CsCl-type VRu (starting model isostructural with CsCl) was studied in DFT-r2SCAN, where its V/N equals 13.4 Å3/atom. Experiment gives it a volume of 13.50 Å³/atom (diffraction).

Within DFT-r2SCAN, Ga5NAs3P [R3m] is found to have a mass density of 5.152 g/cm^3, an average nearest-neighbour interatomic distance of 2.280 Å, a lattice parameter along the a axis of 3.837 Å, a c of 46.91 Å and an avg. NN distance at the P site (4 neighbors) of 2.353 Å.

GaAl2P3 [Cc] (+1% uniaxial strain along [100]) was studied in DFT-r2SCAN, where its electron band mass equals 0.34 m_0.

Cs4ZnCdSb2H2 [Pm] (+0.5% uniaxial strain parallel to [001]) was studied in PET-OMAD-S (machine-learned potential), where its V/N equals 35.9 Å3/atom.